Task: estimate the DFT-PBE result for CNbPV (space group #187) (remark: doubtful: it includes the strain energy of another functional's geometry).
Answer: ΔH_f -0.8 eV atom⁻¹

Task: estimate the MACE-MPA-0 (machine-learned potential) result for CdPbS2 (space group #115) (remark: without LO-TO splitting).
Answer: ω_max(Γ) 231 cm-1

Q: What does DFT (r2SCAN) give for ordered Ga0.25Al0.75 (space group #65)?
A: The mean density of states in a window of roughly ±0.2 eV centred on E_F is 0.357 states/eV per atom.

Task: estimate the DFT-PBEsol result for AlGaO3 (space group #8).
Answer: calculated minimum vertical band gap 3.299 eV
Measurements on AlGaO3 (alloy, R-3c) find a band gap of 6.45 eV (film, XPS energy-loss onset).

Q: What does DFT-PBE give for alpha-anhydrous cadmium sulfate (space group #31) (-4.5% uniaxial strain along [001])?
A: The unit-cell parameter a is 6.709 Å, the b-axis length is 4.864 Å, the lattice parameter c is 4.667 Å, the density ρ is 4.546 g/cc, the average nearest-neighbor distance is 1.620 Å and the smallest first-neighbour distance of oxygen is 1.486 Å.
Measurements on CdSO4 (Pmn21) find a = 6.558, b = 4.698, c = 4.719 Å (diffraction, on the paper's own axes). Measurements on unstrained CdSO4 (orthorhombic, Pmn21) find a density of 4.691 g/cm³.

Task: estimate the PET-OMAD-S (machine-learned potential) result for ZrMoO4 (space group P21) (+1.5% uniaxial strain along [001]).
Answer: E(ε) − E(0) 1.304 meV atom⁻¹ and σ_uniaxial (tensile > 0) 2.733 GPa

Task: estimate the DFT (LDA) result for Ba2S6TiV (space group #164) (-1.5% biaxial strain in the (11-20) plane).
Answer: E(ε) − E(0) 4.059 meV atom⁻¹ and mean in-plane stress σ_∥ (positive = tensile) -2.088 GPa

Task: estimate the rev-vdW-DF2 result for Fe3SSe2 (space group #129) (+1.6% biaxial strain in the (001) plane).
Answer: lattice strain Δd/d_0 of the (001) planes -1.770 %

Q: What does DFT (r2SCAN) give for Al2PSbZr4 (space group #6) (+1.5% biaxial strain in the (001) plane)?
A: The mean density of states in a window of roughly ±0.2 eV centred on E_F is 0.292 states/eV per atom.

Q: What does DFT-PBE give for Co3RuSi8 (space group #12) (at 20 GPa)?
A: The mean density of states in a window of roughly ±0.4 eV centred on E_F is 0.369 states/eV per atom.

Q: What does DFT-PBE give for divanadium hydride (space group #141) (-2% biaxial strain in the (001) plane)?
A: The calculated VBM–CBM gap is 0.0 eV.
As measured, unstrained VH0.5 (alloy) has a band gap of 0 eV (a metal, no gap).

Task: estimate the PET-OMat-S (machine-learned potential) result for Sc2YAlN4 (space group C2/m).
Answer: lowest ω_opt(Γ) (< 0 if imaginary) -70.65 cm-1